Calculated properties

GGA-PBE gives a (0001) slab of trigonal RhRu$_{2}$ [P-3m1] (slab thickness = 13.2 Å) a DOS within ~0.2 eV of E$_{F}$ of 1.400 states/eV per atom. GGA-PBE predicts that the (101) surface of HfO2 [P42/nmc] (11.7 Å film) has an ionization potential (IP) of 6.75 eV. GGA-PBEsol gives the (001) surface of NiCu [P4/nmm] (21.1 Å film) a calculated energy band gap of 0.00 eV. r²SCAN gives a (11-20) slab of trigonal PbSbAsO$_{6}$ [P312] (slab thickness = 7.8 Å) an ionization potential (IP) of 7.57 eV. GGA-PBE predicts that a (11-20) slab of trigonal IrCo$_{2}$ [P-3m1] (slab thickness = 5.3 Å) has a magnetic moment per atom of 1.34 μB/atom. GGA-PBE predicts that a (11-20) slab of rhombohedral MoB$_{2}$ (slab thickness = 4.5 Å) has a surface energy γ of 2.99 J m⁻². PET-OMAD-S (machine-learned potential) gives a (11-20) slab of hexagonal Ni$_{2}$Ge [P6$_{3}$/mmc] (slab thickness = 4.0 Å) a surface energy γ of 1.47 J m⁻². r²SCAN+D3(BJ) predicts that an isolated sheet of orthorhombic ordered W$_{0.5}$Mo$_{0.5}$Te$_{2}$ [Pmn2$_{1}$] (1 monolayer) has an energy of cleavage of 0.41 J m⁻². GGA-PBE predicts that the (110) surface of B2 CoAl [Pm-3m] (8.1 Å film) has an average nearest-neighbor distance ⟨d$_{NN}$⟩ of 2.438 Å, a film thickness (nucleus to nucleus) of 6.236 Å and a smallest interatomic separation of 2.408 Å. PBE0@PBE predicts that monoclinic BiTaO$_{2}$Se$_{2}$ [Pm] has a calculated energy band gap of 2.52 eV. GGA-PBE gives Au replacing Ag (AuAg) in tetragonal Ti$_{2}$Ag [I4/mmm] (1 out of 9) (remark: doubtful: it includes the strain energy of another functional's geometry) a substitution energy of -0.91 eV. Stillinger-Weber (force field) gives orthorhombic Zn$_{5}$S$_{3}$SeTe [Imm2] a polycrystalline shear modulus in the Voigt-Reuss-Hill approximation of 28.39 GPa, a VRH-averaged elastic modulus E of 76.78 GPa, a polycrystalline Poisson's ratio ν (Hill average) of 0.352, an isotropic aggregate V$_{P}$ of 5.147 km/s, a speed of sound (shear waves, polycrystal) of 2.458 km/s and a Debye characteristic temperature from elastic data of 292.6 K. GGA-PBE predicts that a (11-20) slab of trigonal SnSi$_{5}$ [P3m1] (8.0 Å thick hydrogen-passivated film) has a slab thickness between the outermost non-H nuclei of 6.420 Å and a shortest distance between non-H atoms of 2.354 Å. GGA-PBE gives a (010) slab of orthorhombic ordered PdGe$_{0.5}$Si$_{0.5}$ [Pmc2$_{1}$] (slab thickness = 18.5 Å) a work function of 4.14 eV. r²SCAN predicts that a neutral Au vacancy in AuMn [Pm-3m] (32-atom cell, Mn-rich) (remark: doubtful: it includes the strain energy of another functional's geometry) has a defect formation enthalpy ΔH$_{f}$ of 0.31 eV. GGA-PBE gives a neutral vacancy on the Na sublattice (VNa) (site 2 of 2) in hexagonal NaO [P-62m] (cell size N$_{atoms}$ = 36) an avg. 1NN radial relaxation around the defect (+ outward, − inward) of 0.164 Å and a largest displacement magnitude among host-lattice atoms of 0.203 Å. GGA-PBEsol predicts that O replacing N (ON) in tetragonal TaMoN [P4/nmm] (1 out of 8) has a DOS within ~0.4 eV of E$_{F}$ of 0.286 states/eV per atom. GGA-PBEsol gives As replacing Se (AsSe) (next to 3 Mo) in hexagonal TaMoSe$_{4}$ [P-6m2] (1 out of 16) (remark: doubtful: it includes the strain energy of another functional's geometry) a substitution energy of 1.43 eV. HSE06@PBE predicts that a neutral vacancy on the O sublattice (VO) (site 1 of 4) in monoclinic Sn$_{2}$GeSiO$_{8}$ [C2] (cell size N$_{atoms}$ = 24) has a calculated largest E$_{g}$ near the Fermi energy of 4.114 eV and a calculated E$_{LUMO}$ − E$_{HOMO}$ of 4.114 eV. GGA-PBE predicts that a (001) slab of baddeleyite-type NbNO [P2$_{1}$/c] (slab thickness = 7.6 Å) has a calculated E$_{g}$ (direct) of 1.683 eV. Experiment gives NbNO (P21/c) a band gap of 2.1 eV (film). GGA-PBE predicts that a (010) slab of chalcostibite-type CuSbSe$_{2}$ (slab thickness = 4.0 Å) has an average nearest-neighbor distance ⟨d$_{NN}$⟩ of 2.412 Å, a film thickness (nucleus to nucleus) of 2.570 Å and a smallest interatomic separation of 2.365 Å. LDA predicts that S substituting for N in AgNO2 [Imm2] (1 in 8) (remark: doubtful: it includes the strain energy of another functional's geometry) has a substitution energy of -0.82 eV. GGA-PBE gives triclinic RbAuI$_{2}$Br [P-1] (remark: doubtful: the gap is so narrow that the bands may be inverted) a harmonic average of the effective mass of holes over crystal directions of 0.180 m0. PBE+D3(BJ) gives an isolated sheet of beta-InSe [P6$_{3}$/mmc] (1 monolayer) an average nearest-neighbor distance ⟨d$_{NN}$⟩ of 2.656 Å, a thickness d from the bottommost to the topmost atom of 5.385 Å and a unit-cell parameter a of 4.013 Å.